Computed values

At the LDA level, RuPtNi2Ge4 [Pm] (+1.5% biaxial strain in the (010) plane) (remark: doubtful) shows an elastic strain energy of 3.355 meV per atom.
At the PBEsol level, trigonal In2GaP3 [#156] shows a theoretical minimum vertical band gap of 0.535 eV.
At the PBE level, trigonal lanthanum scandium oxide [#156] (remark: without LO-TO splitting) shows a highest optical phonon frequency at Γ of 566 1/cm.
According to LDA, monoclinic TiPtSe4 [#11] has an average volume per atom of 20.6 Å³/atom.
At the mBJ level, matlockite-type BaFI (+0.8% uniaxial strain along [100]) shows an electron effective mass m* of 0.53 m0.
According to RPBE, cubic BaCaHfTiO6 [#216] has a ΔHf of -2.97 eV atom⁻¹.
At the PBE level, rhombohedral CrMoN2 [#166] (remark: not the ground state) shows an average volume per atom of 9.6 Å³/atom.
According to MACE-MPA-0 (machine-learned potential), monoclinic Hf4AgZnAl6 [#12] has a lowest zone-center optical phonon frequency (negative if imaginary) of 75.14 1/cm.
At the HSE06@PBE level, rhombohedral Li2NbPO6 [#146] shows a theoretical minimum vertical band gap of 5.228 eV.
At the MACE-MPA-0 (machine-learned potential) level, trigonal HfSiC2 [#156] (P3m1 order with 12% unlike pairs) shows a relative energy taking the P3m1 atomic ordering with 25% unlike-species pairs as zero of -73.99 meV per atom.
In the lab, HfN (Fm-3m) shows a volume of 11.53 Å³/atom (diffraction). At the PBE level, HfN [P63/mmc] shows an average volume per atom of 12.1 Å³/atom.
When unstrained BaAlBO3F2 (P63/m) is measured, the volume is 12.12 Å³/atom (diffraction). At the PBEsol level, BaAlBO3F2 [P-62c] (+0.75% uniaxial strain along [0001]) shows an average volume per atom of 12.0 Å³/atom.
At the r²SCAN level, a 2D slab of WMoS2Te2 (+4.8% biaxial strain in its plane) shows a harmonic mean of the directional hole effective masses of 1.909 m0, an elastic strain energy of 55.97 meV per atom and a mean in-plane stress (σxx + σyy)/2 (negative in compression) of 5.323 N/m.
According to PBEsol, YScIn2N4 [Cm] (+1.5% shear strain between [001] and [010]) has an electron effective mass m* of 0.16 m0.
At the HSE06 level, trigonal Ge5Si3 [#156] (at 6 GPa) shows a theoretical band gap Eg of 0.76 eV.
When ZrGeO4 (I41/a) is measured, the highest zone-centre phonon is 802 cm⁻¹ (powder, Raman spectroscopy). According to rigid-ion Morse (force field), orthorhombic zirconium orthogermanate [#65] (remark: without LO-TO splitting) has a highest optical phonon frequency at Γ of 956 1/cm.
According to LDA, orthorhombic Mn2AlC2 [#65] has a total magnetic moment per atom of 0.00 Bohr magnetons per atom.
According to CHGNet 0.3.0+D3(BJ) (machine-learned potential), a 2D slab of HfZrSe4 (+3% uniaxial strain along a shortest lattice vector, other dimensions held) has an elastic strain energy of 2.777 meV per atom and a uniaxial membrane stress (negative in compression) of 0.752 N/m.
At the r²SCAN level, Sc5AlN6 [C2/m] (+1.5% uniaxial strain along [100]) shows an average volume per atom of 11.1 Å³/atom.
According to r²SCAN, orthorhombic ZrTiSi2 [#26] (+2% uniaxial strain along [001]) has an a-axis lattice constant of 3.691 Å, a unit-cell parameter b of 5.151 Å, a unit cell dimension c of 6.931 Å, a theoretical density of 4.921 g/cm3, a mean NN distance of 2.540 Å and a shortest bond length from Ti to its first coordination sphere of 2.673 Å.
As measured, HfGeO4 (I41/a) has a volume of 10.34 Å³/atom (diffraction). At the PBE level, tetragonal hafnium germanate [#115] shows an average volume per atom of 10.9 Å³/atom.
According to PBE, tetragonal WCrO6 [#123] (-1% biaxial strain in the (001) plane) has a total magnetic moment per atom of 0.02 Bohr magnetons per atom.
According to r²SCAN, KScSn2O6 [Amm2] has a theoretical band gap Eg of 2.07 eV.
At the rSCAN level, a sheet of HfPtS4 (+0.5% biaxial strain in its plane) shows a theoretical minimum vertical band gap of 1.401 eV.
Experiment gives Si3N4 (P63/m) at ambient pressure a volume of 10.40 Å³/atom (295 K, diffraction). At the PBEsol level, hexagonal trisilicon tetranitride [#176] (at 15 GPa, started as P63) shows an average volume per atom of 9.9 Å³/atom.
According to PBE, cubic tetranickel nitride [#215] (remark: doubtful) has a density of states within about 0.2 eV of the Fermi energy of 0.914 states/eV per atom.
According to r²SCAN+D4, trigonal Bi3Te2Se [#156] (remark: doubtful: it includes the strain energy of another functional's geometry) has a ΔHf of -0.26 eV atom⁻¹.
At the PBE level, rhombohedral In2PAs [#160] (+2.4% biaxial strain in the (0001) plane) shows a strain perpendicular to the (0001) plane of -1.309 %.
At the LAK level, orthorhombic YNiC2 [#38] (-1% biaxial strain in the (001) plane) shows a density of states within about 0.2 eV of the Fermi energy of 0.287 states/eV per atom, an average band velocity magnitude at EF of 3.853 10⁵ m/s, an elastic strain energy of 2.400 meV per atom and a mean biaxial stress (tension positive) of -2.900 GPa.
At the PBE level, GaInN2 [P3m1] shows an average volume per atom of 13.9 Å³/atom.
At the r²SCAN level, tetragonal BaSrHf2O6 [#123] (-1% uniaxial strain along [010]) shows an electron effective mass m* of 0.48 m0.
At the PBEsol level, epsilon-cobalt monosilicide (-3% uniaxial strain along [110]) (remark: doubtful) shows a mean lateral strain ε_lat of 0.852 %.